NaCl-type HoBi
functional: r²SCAN
formation energy: -1.1 eV/atom
expt.: formation enthalpy -220.6 kJ/mol (powder, 298 K, Knudsen effusion mass spectrometry)

Cs2NiReO6 (P-1, No. 2)
functional: r²SCAN+U
formation energy: -1.7 eV/atom

NaCa4Ge3 (I4/mcm, No. 140)
functional: r²SCAN
formation energy: -0.6 eV/atom

KC9 (C2/m)
functional: r²SCAN+rVV10
formation energy: 0.0 eV/atom

CsAu3Se2 (P-3m1, No. 164)
functional: GGA-PBE
formation energy: -0.5 eV/atom

Ag2Br3 (P-1)
functional: HSEsol
formation energy: -0.3 eV/atom

Si2N2H3Cl13 (P1, No. 1)
functional: r²SCAN+rVV10
formation energy: -0.8 eV/atom

NaLiMg3Sn2 (Ima2, No. 46)
functional: r²SCAN
formation energy: -0.3 eV/atom

Y2O2(CO3) (Cmcm, No. 63)
functional: r²SCAN
formation energy: -3.1 eV/atom

Sr3Lu2O2F8 (I4/mmm)
functional: r²SCAN
formation energy: -4.2 eV/atom

AgInSn2S6 (C2/m)
functional: HSE06
formation energy: -0.5 eV/atom

Nb4ReN3H2 (P-6m2)
functional: r²SCAN
formation energy: -0.8 eV/atom

BaMnFe4O8 (P-31m)
functional: r²SCAN+U
formation energy: -2.0 eV/atom

NaSr3TaO6 (R-3c, No. 167)
functional: r²SCAN
formation energy: -3.0 eV/atom

Li3Yb3Sb2As (P-62m, No. 189)
functional: r²SCAN
formation energy: -1.1 eV/atom

ZnIn2S4 (I-42m)
functional: r²SCAN+rVV10
formation energy: -0.6 eV/atom

TlCl (Pm-3m, No. 221)
functional: r²SCAN+rVV10
formation energy: -1.2 eV/atom
expt.: formation enthalpy -48.58 kcal/mol, or -1.053 eV/atom

TlAgF4 (I41/amd)
functional: r²SCAN
formation energy: -1.7 eV/atom

Li2SiTeO6 (R3)
functional: r²SCAN+rVV10
formation energy: -2.1 eV/atom

Rb3Pu4O13 (I4/mmm, No. 139)
functional: r²SCAN
formation energy: -2.5 eV/atom

LiCaAuGe (F-43m, No. 216)
functional: r²SCAN
formation energy: -0.5 eV/atom

FeTiTaO6 (P42nm, No. 102)
functional: GGA-PBE
formation energy: -2.4 eV/atom

Hg3S2 (C2, No. 5)
functional: HSE06+D3
formation energy: -0.2 eV/atom

CuPtF6 (I4/m, No. 87)
functional: r²SCAN
formation energy: -1.6 eV/atom

Rh3In11 (Pm, No. 6)
functional: r²SCAN
formation energy: -0.3 eV/atom

K4PtO2 (R-3m, No. 166)
functional: HSE06
formation energy: -0.8 eV/atom

CuSbCl4 (I41/a)
functional: r²SCAN
formation energy: -0.8 eV/atom

TiTaMoB6 (P-6m2, No. 187)
functional: r²SCAN
formation energy: -0.7 eV/atom

Sr2CaSnSe4 (P4/mmm, No. 123)
functional: r²SCAN
formation energy: -1.9 eV/atom

Mn3Mo2F12 (R-3)
functional: r²SCAN
formation energy: -2.7 eV/atom

La2Fe2O3S2 (I4/mmm)
functional: r²SCAN
formation energy: -2.3 eV/atom

K3Os4O12 (P4/mmm, No. 123)
functional: r²SCAN
formation energy: -1.3 eV/atom